compound & space group & case & method & remark & result & observed \\
\hline
B$_{2}$NaNbO$_{6}$ & R-3, #148 & - & MACE-MPA-0 (machine-learned potential) & without LO-TO splitting & highest Γ-point phonon frequency 1155 1/cm & - \\
Na$_{2}$Pb$_{2}$S$_{3}$ & C2/m, #12 & - & PET-OMAD-S (machine-learned potential) & - & bulk modulus 23 GPa & - \\
AlLuO$_{6}$Y$_{2}$ & R-3, #148 & - & TASK & doubtful & hole conductivity effective mass (directional harmonic mean) 1.310 m₀ & - \\
InLi$_{5}$O$_{4}$ & C2/m, #12 & - & DD-r²SCANH+SOC & - & theoretical bandgap 4.69 eV & - \\
ordered Rb$_{0.2}$Cs$_{0.8}$F & C2/m, #12 & - & r2SCAN & - & static dielectric constant κ 8.0 & - \\
Co$_{3}$Hf & Pm-3m, #221 & - & SCAN & - & mean atomic volume 12.7 Å³ per atom & - \\
IrO$_{4}$Pd & Cmmm, #65 & (001)-plane biaxial strain: +0.75% & SevenNet-0 (machine-learned potential) & - & lowest optical phonon frequency at Γ (imaginary shown as negative) 86.19 1/cm & - \\
3R-AgAlO$_{2}$ & - & (0001)-plane biaxial strain: +1.6% & r²SCAN0 & - & theoretical bandgap 3.89 eV & unstrained AgAlO2 (R-3m): optical gap = 3.6 eV (powder, diffuse reflectance) \\
Co3Al & Fm-3m & - & HSE06 & - & mean atomic volume 11.9 Å³ per atom & - \\
ordered BaS$_{0.25}$Se$_{0.75}$ & Pmmm, #47 & - & PET-MAD-S 1.6+D3(BJ) (machine-learned potential) & without LO-TO splitting & highest Γ-point phonon frequency 191 1/cm & - \\
MgAgAl4 & C2/m & - & HSE06 & - & average DOS within approximately ±0.2 eV of the Fermi level 0.286 states/eV per atom & - \\
Ca2MgTe3 & P-3m1 & - & r²SCAN+D4 & - & static dielectric constant κ 14.0 & - \\
Mg$_{6}$SSe$_{5}$ & C2/m, #12 & - & LDA & - & ΔE$_{f}$ -1.26 eV atom⁻¹ & - \\
ordered Mg$_{0.5}$Hg$_{1.5}$La & P4/mmm, #123 & - & HSEsol & - & mean atomic volume 25.4 Å³ per atom & - \\
CuPd$_{2}$Zn & Fm-3m, #225 & - & HSE03 & - & theoretical bandgap 0.00 eV & - \\
AlLiO$_{2}$ & I-42d, #122 & at the lattice parameters of LiGaO$_{2}$ & HSE06 & - & theoretical bandgap 6.53 eV & - \\
Mn$_6$Zn$_2$CN & Fm-3m & - & vdW-DF-C09 & - & average DOS within approximately ±0.4 eV of the Fermi level 0.981 states/eV per atom; DOS spin polarization near E$_{F}$ -18.45 %; maximum atom-resolved spin moment 2.587 μ_B & - \\
Ag$_{3}$Pd$_{5}$ & Cmmm, #65 & uniaxially strained by +1.6% along [010] & r2SCAN & - & unit-cell parameter a 7.820 Å; length of lattice vector b 8.217 Å; c lattice constant 3.927 Å; crystal density 11.26 g/cm^3; mean nearest-neighbor separation 2.770 Å; minimum first-shell distance around Ag 2.765 Å & - \\
HfTi2C3 & P-3m1 & at 5 GPa & r2SCAN & - & mean atomic volume 12.7 Å³ per atom & - \\
O$_{3}$Sc$_{2}$ & C2/m, #12 & - & PBEsol & - & mean atomic volume 11.9 Å³ per atom & O3Sc2 (Ia-3): volume = 11.96 Å³/atom (diffraction) \\
KBiTe2 & R-3m & - & LDA & - & mean atomic volume 34.8 Å³ per atom & - \\
Na4Ba3SrAs4 & P-43m & - & HSE06 & - & longitudinal wave velocity of the polycrystalline aggregate 3.530 km s⁻¹; polycrystalline transverse sound velocity 1.861 km s⁻¹; Debye temperature derived from elastic moduli 191.3 K & - \\
AgNb$_{8}$ & I4/mmm, #139 & (001)-plane biaxial strain: +0.5% & MVS & - & average DOS within approximately ±0.2 eV of the Fermi level 0.940 states/eV per atom & - \\
F$_{2}$PdS$_{6}$ & C2/m, #12 & - & PBEsol+DMFT & - & largest local d moment surviving at long times in the paramagnet 0.013 μ_B; maximum short-time (τ = 0) d-shell moment 0.832 μ_B & - \\
Ag$_{2}$Cu$_{3}$Ni & P-3m1, #164 & - & LDA & - & mean atomic volume 12.7 Å³ per atom & - \\
Mn3Pt & P63/mmc & - & r²SCAN+rVV10 & doubtful: a missing or small moment may come from starting with too little spin, or none & average DOS within approximately ±0.2 eV of the Fermi level 0.469 states/eV per atom & - \\
Pb$_{2}$S$_{3}$Zn & C2/m, #12 & - & SevenNet-l3i5 (machine-learned potential) & - & mean atomic volume 24.6 Å³ per atom & - \\
N$_{2}$Sr$_{3}$ & C2/m, #12 & - & PET-MAD-S 1.6 (machine-learned potential) & without LO-TO splitting & highest Γ-point phonon frequency 474 1/cm & - \\
Ga4PAs2Sb & I-42m & - & GFN1-xTB (tight binding) & - & lowest optical phonon frequency at Γ (imaginary shown as negative) 54.09 1/cm & - \\
rhombohedral ClOY & - & - & MACE-MPA-0+D3(BJ) (machine-learned potential) & - & ΔE$_{f}$ -3.34 eV atom⁻¹ & ClOY (P4/nmm): formation enthalpy = -1005 kJ/mol, or -3.472 eV/atom (powder, 298 K, solution calorimetry in 4 N HCl) \\
PdSe$_{2}$ & Pnnm, #58 & - & r2SCAN & - & unit-cell parameter a 5.125 Å; length of lattice vector b 6.130 Å; c lattice constant 3.972 Å; crystal density 7.035 g/cm^3; mean nearest-neighbor separation 2.450 Å & PdSe2 (distorted pyrite-type orthorhombic, Pbca): density = 6.77 g/cm³ \\
As$_{3}$In$_{6}$P$_{2}$Sb & P-4m2, #115 & - & LDA & - & theoretical bandgap 0.00 eV & - \\